Calculated properties

NaGaS2 (space group I-42d) by TASK -> electron band mass 0.57 m₀
tetragonal Sb2InSn (space group P4/mmm, #123), -2% biaxial strain in the (001) plane by DFT-PBEsol (remark: doubtful) -> energy relative to the unstrained structure 12.10 meV atom⁻¹
monoclinic SrCaPd2Al4Si2 (space group C2, #5), +2.4% biaxial strain in the (100) plane, other dimensions held by HSE03+SOC -> calculated band gap Eg 0.00 eV
tetragonal Ga5Al2Sb7 (space group I-4m2, #119) by PET-MAD-S 1.6+D3(BJ) (machine-learned potential) -> elastic stiffness c44 37.15 GPa, isotropic Poisson ratio (VRH) 0.270, empirical-model Hv 4.245 GPa, isotropic aggregate VP 4.143 km/s, transverse acoustic velocity vT in polycrystalline form 2.324 km/s, Debye temperature derived from elastic moduli 251.8 K
trigonal LaNiO6Br (space group P312, #149), on the lattice of LaNiO6I by PBEsol+DMFT -> largest long-lived d-shell local moment in the paramagnetic state 1.866 μ_B, max. d-shell μ_inst 1.911 μ_B
orthorhombic CoNiAl2 (space group Pmma, #51), +2% biaxial strain in the (010) plane by DFT-PBEsol -> electronic DOS in a window of about ±0.2 eV centered on the Fermi energy 0.507 states/eV per atom, energy relative to the unstrained structure 6.896 meV atom⁻¹, mean in-plane normal stress in the tension-positive convention 5.347 GPa
trigonal NiAgAu2In2 (space group P3m1, #156) by DFT-r2SCAN -> mass per unit volume 12.29 g/cm³, average nearest-neighbor distance 2.714 Å, lattice parameter a 4.588 Å, c-axis length 5.856 Å, ⟨d⟩ from the Au site to its 14 NNs 3.063 Å
U2RuGa8 (space group P4/mmm), +0.8% uniaxial strain along [001] by PET-OMat-S (machine-learned potential) (remark: not the ground state) -> cell volume per atom 18.8 A^3/atom [expt.: unstrained U2RuGa8 (P4/mmm): volume = 18.53 Å³/atom (diffraction)]
tetragonal Pb3HgS4 (space group P4/mmm, #123) by PET-OMAD-S (machine-learned potential) -> elastic stiffness c44 12.39 GPa, isotropic Poisson ratio (VRH) 0.314, isotropic aggregate VP 3.265 km/s, transverse acoustic velocity vT in polycrystalline form 1.702 km/s, Debye temperature derived from elastic moduli 195.3 K
monoclinic Li3GaH6 (space group C2/m, #12) by DFT-HSE06 -> calculated direct gap Eg,dir 3.376 eV
tetragonal IrCuMgGa (space group I-4m2, #119) by DFT-r2SCAN -> E_f -0.34 eV atom⁻¹
Cs2TiCl2Br4 (space group I4/mmm) by SevenNet-0 (machine-learned potential) -> E_f -1.75 eV atom⁻¹
orthorhombic Lu2TiNbO7 (space group Cmcm, #63) by DFT-PBEsol -> net magnetization 0.09 μB/atom
tetragonal Ca4Zr3O10 (space group I4/mmm, #139) by DFT-PBEsol -> cell volume per atom 13.9 A^3/atom
orthorhombic TiFePb (space group Cmcm, #63) by v2-sregTM -> net magnetization 0.01 μB/atom
tetragonal La2AsPO8 (space group I-4, #82), +2% uniaxial strain along [100] by DFT-HSE06 -> calculated band gap Eg 6.41 eV
trigonal CsKPdSi2 (space group P3m1, #156), on the lattice of CsRbPdSi2 by HSE12 -> calculated band gap Eg 1.14 eV
hexagonal Hf2MoSe4Te2 (space group P-6m2, #187), on the lattice of W2MoSe4Te2 by r2SCAN+rVV10 -> average nearest-neighbor distance 2.641 Å, ⟨d⟩ from the Hf site to its 6 NNs 2.612 Å
HfVF6 (space group I4/mmm) by DFT-PBEsol -> E_f -3.32 eV atom⁻¹
UFeSe3 (space group Cmcm) by DFT (LDA) (remark: doubtful) -> E_f -0.72 eV atom⁻¹
Ba2MgF6 (space group I4/mmm) by HSEsol -> calculated band gap Eg 8.95 eV
tetragonal FeCo2Ni (space group I-4m2, #119), +1.6% biaxial strain in the (001) plane by MEAM (force field) -> energy relative to the unstrained structure 4.451 meV atom⁻¹, mean in-plane normal stress in the tension-positive convention 3.778 GPa
orthorhombic Au3Cu (space group Imm2, #44) by HSE12s -> electronic DOS in a window of about ±0.2 eV centered on the Fermi energy 0.242 states/eV per atom, average vF 11.99 10⁵ m/s
trigonal magnesium hexafluorostannate (space group P312, #149) by PBEsol+D3(BJ) -> calculated direct gap Eg,dir 4.702 eV